First-principles data

PBEsol run on In5P2As3 (space group No. 119) finished: compression modulus = 60 GPa
LDA run on Sc5Ge3 (space group No. 69) finished: electronic DOS in a window of about ±0.4 eV centered on the Fermi energy = 1.094 states/eV per atom
PET-MAD-S 1.6+D3(BJ) (machine-learned potential) run on 3R-WS2 (space group No. 160) finished: cell volume per atom = 18 A^3/atom [experimental value: volume 17.74 Å³/atom (diffraction)]
HISS run on CaCu2Sb2O4Se2 (space group No. 12) finished: electronic DOS in a window of about ±0.4 eV centered on the Fermi energy = 0.239 states/eV per atom
HSE06 run on Y2ZnIn (space group No. 123), (1 1 0)-oriented surface, 7.6 Å thick film finished: WF = 3.7 eV
r²SCAN run on HfNi6Ge6 (space group No. 191) finished: electronic DOS in a window of about ±0.4 eV centered on the Fermi energy = 0.550 states/eV per atom
r²SCAN run on Ba5Ga5Sn (space group P-6m2), As substituting for Sn, 1 in 4 finished: electronic DOS in a window of about ±0.4 eV centered on the Fermi energy = 0.302 states/eV per atom
r2SCAN+SOC run on Nb2CrRu (space group P4/mmm), (110) surface, 4.4 Å film finished: specific surface energy = 2.4 J/m^2
r²SCAN run on BaIr (space group No. 194), neutral missing Ba atom (VBa), simulation box of 32 atoms finished: avg. 1NN radial relaxation around the defect (+ outward, − inward) = 0.119 Å, displacement d_max of the most displaced host atom = 0.275 Å
BEEF-vdW run on MgTi5Ni6 (space group No. 12) finished: electronic DOS in a window of about ±0.4 eV centered on the Fermi energy = 1.088 states/eV per atom
PBEsol run on Rh2O3(II)-type Al2O3, Ge atom occupying an Al lattice site (GeAl), substituted fraction x = 1/16 (remark: doubtful: the cell isn't fully relaxed) finished: calculated maximum gap around the Fermi energy = 3.109 eV, calculated E_gap (HOMO-LUMO) = 0.143 eV [experimental value: undoped Al2O3 (phase not stated): band gap 8.7 eV (approximate value)]
r²SCAN run on Fe11Si (space group No. 12), Os atom occupying a Fe lattice site (OsFe) (site 1 of 5), substituted fraction x = 1/33 finished: ΔE_sub = 0.6 eV
r²SCAN run on scheelite LuVO4, La atom occupying a vanadium lattice site (La_V), 25% La doping finished: calculated maximum gap around the Fermi energy = 1.476 eV, calculated E_gap (HOMO-LUMO) = 1.029 eV [experimental value: undoped LuVO4 (I41/amd): band gap 3.8 eV (single crystal)]
PBEsol+SOC run on CdIn2O4 (space group No. 141), Be atom occupying an In lattice site (BeIn), substituted fraction x = 1/8 finished: total magnetization of the cell = 0.999 μ_B, highest spin moment of any atom = 0.217 μ_B, maximum absolute site-resolved orbital moment m_orb = 0.003 μ_B
PBEsol run on InSbSe3, Pb atom occupying an In lattice site (PbIn) in a sheet, 14.3% Pb doping (remark: doubtful) finished: VBM depth below vacuum = 5.2 eV
SevenNet-0 (machine-learned potential) run on RbTiSe2 (space group No. 15) finished: compression modulus = 10 GPa
MACE-MPA-0 (machine-learned potential) run on In2Ga5GeP2Sb6 (space group No. 1), distant pair finished: defect pairing energy (negative when pairing is favourable) = 0.002 eV
r²SCAN run on Nb2NiPt (space group No. 12) finished: average bond length from Pt to its 12 closest atoms = 2.783 Å, average bond length from Ni to its 12 closest atoms = 2.773 Å
TM run on RbMgSb (space group No. 129), (1 0 0)-oriented surface, 21.8 Å thick film finished: VBM depth below vacuum = 3.4 eV
PBEsol run on NiIn2Te4 (space group No. 5) finished: cell volume per atom = 30 A^3/atom
LDA run on Cs4RhO4 (space group I4/m), N substituting for O, 1 in 16 (remark: not the ground state; doubtful: it includes the strain energy of another functional's geometry) finished: ΔE_sub = 3.5 eV
HSE12s run on Pd5AgSn3 (space group No. 193), (10-10)-oriented surface, 13.7 Å thick film finished: WF = 4.7 eV
SCAN+rVV10 run on Ta3W2Mo (space group No. 123), (1 1 0)-oriented surface, 9.1 Å thick film finished: electronic DOS in a window of about ±0.2 eV centered on the Fermi energy = 0.840 states/eV per atom
HSE06 run on Mn2Sn3O8 (space group No. 12), P atom occupying an O lattice site (PO) (next to 3 Sn), substituted fraction x = 1/16 (remark: doubtful) finished: calculated maximum gap around the Fermi energy = 1.624 eV
r²SCAN run on Be17Hf2 (space group No. 166), neutral missing Be atom (VBe) (10-fold site), simulation box of 38 atoms finished: electronic DOS in a window of about ±0.4 eV centered on the Fermi energy = 0.171 states/eV per atom
r2SCAN+SOC run on Hf10MoGe5 (space group No. 12), two dopants in close proximity finished: electronic DOS in a window of about ±0.4 eV centered on the Fermi energy = 0.596 states/eV per atom
MACE-MPA-0 (machine-learned potential) run on MgScNiCu (space group No. 216), Zr atom occupying a Sc lattice site (ZrSc), substituted fraction x = 1/8 finished: ΔE_sub = 0.1 eV
PBEsol run on HfZnGa6 (space group No. 123) finished: electronic DOS in a window of about ±0.4 eV centered on the Fermi energy = 0.396 states/eV per atom
r2SCAN+D3(BJ)+SOC run on Nb2Ir2In (space group P4/mbm), (100) surface, 7.7 Å film finished: calculated energy band gap = 0.0 eV
r²SCAN run on 3R-InSe, Pt atom occupying an In lattice site (PtIn) (site 2 of 2), substituted fraction x = 1/14 finished: total magnetization of the cell = 1 μ_B, highest spin moment of any atom = 0.364 μ_B
PBEsol run on BaSrPd2Zn2 (space group P-3m1), neutral Sr-on-Ba antisite, 24-atom cell, from the pure elements finished: defect formation energy = -0.1 eV
r²SCAN run on CoPdNi5 (space group No. 160), (11-20)-oriented surface, 6.3 Å thick film finished: electronic DOS in a window of about ±0.2 eV centered on the Fermi energy = 0.914 states/eV per atom, DOS spin polarization near EF = -67.30 %, highest spin moment of any atom = 2.110 μ_B